DFT results

In the lab, FeGe2 (I4/mcm) shows a band gap of 0 eV (metallic, no gap).
Task: estimate the WC result for FeGe2 [P42/mnm].
Answer: computed bandgap 0.00 eV

Q: What does r²SCAN give for Co4Al3Si [P4/mmm] (at 10 gigapascals)?
A: The density of states N(E) averaged over approximately E_F ± 0.2 eV is 0.289 states/eV per atom, the spin polarization near the Fermi level is 58.51 %, the maximum site-projected spin moment is 0.694 μ_B and the orbital moment of the most magnetic element is 0.007 μ_B.